{"formula": "Na2UO4", "sg": "Pbam", "xc": "HSE", "atomic volume [Å³ per atom]": 14.0, "expt.": "Na2UO4 (Pccn): volume 14.49 Å³/atom (diffraction)"}
{"formula": "monoclinic SnHf4Se9Te", "sg": "#8", "xc": "HSE06+D3", "atomic volume [Å³ per atom]": 26.5}
{"formula": "monoclinic RuLi5O4", "sg": "#12", "xc": "r²SCAN", "atomic volume [Å³ per atom]": 10.0}
{"formula": "orthorhombic ZnCu2Au", "sg": "#22", "xc": "OFR2", "atomic volume [Å³ per atom]": 13.3}
{"formula": "Y2VIrRh2", "sg": "C2/m", "xc": "PET-OMAD-S (machine-learned potential)", "atomic volume [Å³ per atom]": 17.2}
{"formula": "monoclinic Ti2Hf2N3", "sg": "#12", "xc": "SevenNet-0 (machine-learned potential)", "atomic volume [Å³ per atom]": 12.2}
{"formula": "rhombohedral ordered Hf0.5Ti0.5N", "sg": "#166", "xc": "GGA-PBEsol", "atomic volume [Å³ per atom]": 10.4}
{"formula": "monoclinic ScLa5As2S", "sg": "#8", "xc": "SevenNet-l3i5 (machine-learned potential)", "remark": "doubtful: it relaxed to a cell whose proportions differ from the given one's by over 8%", "atomic volume [Å³ per atom]": 29.3}
{"formula": "tetragonal CdMgCs2Sb2", "sg": "#115", "xc": "mBEEF", "atomic volume [Å³ per atom]": 37.5}
{"formula": "orthorhombic SnCaBa", "sg": "#62", "xc": "r²SCAN", "atomic volume [Å³ per atom]": 38.1}
{"formula": "rhombohedral GaTa4TeSe3S4", "sg": "#160", "xc": "PET-MAD-S 1.6 (machine-learned potential)", "atomic volume [Å³ per atom]": 22.2}
{"formula": "orthorhombic BaHOBr", "sg": "#62", "xc": "HSE", "atomic volume [Å³ per atom]": 22.4}